First-principles data

| Formula | Space group | System | Functional | Remark | Result | observed |
|---|---|---|---|---|---|---|
| rhombohedral ordered AlAs₀.₂Sb₀.₈(112̄0) surface | R3m, No. 160 | 6.4-Å-thick slab | PBEsol | - | mean distance to the nearest neighbour 2.603 Å; distance between the film's outermost nuclei 4.924 Å; shortest distance between two atoms 2.432 Å | - |
| C54 TiSi2 | Fddd | - | PET-OMat-S (machine-learned potential) | - | formation energy -0.6 eV per atom | formation enthalpy -170.9 kJ/mol (powder, high-temperature calorimetry) |
| rhombohedral AgCu₃O₂(0001) surface | R3̄m, No. 166 | 12.5-Å-thick slab | PW91+U | doubtful: it includes the strain energy of another functional's geometry | surface energy 0.3 J/m² | - |
| MnNiGa | P63/mmc | Cu substituting for Mn, 1 in 12 | PBEsol | - | lattice constant a 4.070 Å; lattice constant c 5.065 Å; mean distance from the doped site to its 14 nearest neighbours 2.652 Å; change in volume per atom -0.124 % | - |
| monoclinic Ti₂NbAl₉ | C2/m, No. 12 | neutral niobium-on-titanium antisite defect (Nb_Ti), cell size N_atoms = 36 | PBEsol | - | density of states within about 0.4 eV of the Fermi level 0.328 states/eV per atom | - |
| hexagonal Be₃Mg | P6̄m2, No. 187 | - | r2SCAN | - | density of states within about 0.4 eV of the Fermi level 0.148 states/eV per atom; shear modulus (Hill average) 74.02 GPa; Young's modulus (Hill average) 170.3 GPa; elastic constant C11 154.9 GPa; elastic constant C12 52.12 GPa; elastic constant C13 25.02 GPa | - |
| fcc Pt | - | neutral hydrogen interstitial (Hᵢ), cell size N_atoms = 27 | PBEsol | - | largest shift of a host atom 0.035 Å | - |
| B1 KF | - | - | PBE0@PBE | - | calculated smallest direct gap 8.843 eV | band gap 10.8 eV |
| monoclinic BiSbTe₃ | P2₁/m, No. 11 | 2D form, number of layers: 2 | PBE+D3(BJ) | - | electron affinity 4.3 eV | - |
| trigonal SnGe₂ | P3m1, No. 156 | aluminum substituting for germanium (Al_Ge) (next to 4 Sn), on 1 of 16 sublattice sites | r2SCAN | - | lattice constant a 4.230 Å; lattice constant c 10.42 Å; mean distance from the doped site to its 4 nearest neighbours 2.620 Å; change in volume per atom 0.303 % | - |
| LaBi₃ | - | (111) slab, thickness ~9 Å, Pb replacing the outermost Bi atoms | PBE | - | mean distance to the nearest neighbour 3.366 Å; height between the outermost atoms 5.858 Å; distance from a replaced site to the nearest atom of the rest of the film 3.551 Å | - |
| CdI2-type MgI₂ | - | 2D form, number of layers: 3 | HSE06@PBE | - | electron affinity 2.4 eV | - |
| monoclinic MoReS₄ | Cm, No. 8 | 2D form, thickness 1 layer | PBE+D3(BJ) | - | work function 4.5 eV | - |
| monoclinic ordered Na₀.₅Li₀.₅BO₂ | Pc, No. 7 | - | PBEsol | doubtful: the cell and its end members may not have kept one structure | energy of mixing from LiBO2 and NaBO2 in the P21/c structure 26.34 meV/atom | - |
| trigonal Al₂FeCo₃ | P3̄m1, No. 164 | - | PBE | - | density of states within about 0.4 eV of the Fermi level 0.405 states/eV per atom; spin polarisation near the Fermi level 24.84 %; largest spin moment on one atom 2.692 μB | - |
| orthorhombic ordered W₀.₂Mo₀.₈(010) surface | Fmmm, No. 69 | 4.4-Å-thick slab | PBEsol | - | mean distance to the nearest neighbour 2.550 Å; distance between the film's outermost nuclei 2.101 Å; shortest distance between two atoms 2.496 Å | - |
| trigonal CaBe₂CS | P3m1, No. 156 | (0001) biaxial strain ε_∥ = +1.2%, ordered-cell indexing | PBE | - | lattice constant a 3.473 Å; lattice constant c 6.327 Å | - |
| trigonal Al₃PAsSb | P3m1, No. 156 | silicon substituting for aluminum (Si_Al) (next to 3 As and 1 Sb), Si doping level: 8.33% | PBEsol+D3(BJ) | doubtful | net spin moment of the cell 0.444 μB; largest spin moment on one atom 0.069 μB | - |
| orthorhombic ordered Al₀.₅In₀.₅P₀.₅As₀.₅ | I2₁2₁2₁, No. 24 | - | r2SCAN | doubtful: it includes the strain energy of another functional's geometry | formation energy -0.5 eV per atom | - |
| SnHf2SiO8 | Imm2 | neutral Hf vacancy (site 2 of 2), 24-atom cell | PBE | - | net spin moment of the cell 3.953 μB; largest spin moment on one atom 0.375 μB | - |
| MnAlGe | - | (001) slab, thickness ~12 Å, Mg replacing the outermost Al atoms | PBEsol | - | density of states within about 0.2 eV of the Fermi level 0.395 states/eV per atom; spin polarisation near the Fermi level 14.51 %; largest spin moment on one atom 1.886 μB | - |
| monoclinic ordered ZnS₀.₆Se₀.₄ | Cm, No. 8 | - | r2SCAN | - | volume 21 Å³ per atom | - |
| triclinic SnGeSi₁₀ | P1, No. 1 | neutral silicon vacancy defect (Vac_Si) (site 7 of 10), cell size N_atoms = 24 | PBE | - | calculated gap between filled and empty levels 0.000 eV | - |
| fcc Al | - | - | PBEsol | - | volume 16 Å³ per atom | volume 16.41 Å³/atom (diffraction) |
| rhombohedral MoSi₇C₈ | R3m, No. 160 | nitrogen substituting for carbon (N_C) (site 5 of 8), N doping level: 4.17% | r2SCAN | - | lattice constant a 3.079 Å; lattice constant c 61.98 Å; mean distance from the doped site to its 4 nearest neighbours 1.912 Å; change in volume per atom -0.468 % | - |
| monoclinic WMo₂S₆ | Cm, No. 8 | bismuth substituting for molybdenum (Bi_Mo) (site 2 of 2), on 1 of 6 sublattice sites | PBE+D3(BJ) | - | substitution energy 5.9 eV | - |
| orthorhombic TiW₃(010) surface | Cmmm, No. 65 | 6.7-Å-thick slab | PET-OMAD-S (machine-learned potential) | - | surface energy 3.1 J/m² | - |
| hexagonal WSSe | P6̄m2, No. 187 | neutral selenium-on-sulfur antisite defect (Se_S), relative to the pure elements, supercell of 24 atoms | PBE+D3(BJ) | - | formation energy 0.5 eV | - |
| Cu2IBr | P-4m2 | - | LDA | doubtful: it includes the strain energy of another functional's geometry | energy of mixing from CuI and CuBr in the F-43m structure 9.552 meV/atom | - |
| monoclinic ZrTa₄C₅ | C2/m, No. 12 | neutral tantalum vacancy defect (Vac_Ta) (site 2 of 2), cell size N_atoms = 30 | LDA | - | density of states within about 0.4 eV of the Fermi level 0.288 states/eV per atom | - |
| ZrO2 | P42/nmc | (100) surface, 14.3 Å film | revPBE | doubtful: it includes the strain energy of another functional's geometry | surface energy 0.7 J/m² | ZrO2 (tetragonal, P42/nmc): mean surface energy 0.9 J/m² (powder, nanostructure, surface enthalpy, nanocrystalline, area from XRD crystallite size, oxide melt solution calorimetry) |
| tetragonal ordered Si₀.₁₂₅Ge₀.₈₇₅ | P4̄2m, No. 111 | neutral germanium vacancy defect (Vac_Ge) (site 1 of 3), (001) biaxial strain ε = -1.5%, 32-atom cell, Ge-rich limit | PBEsol | doubtful: it includes the strain energy of another functional's geometry | formation energy 2.2 eV | - |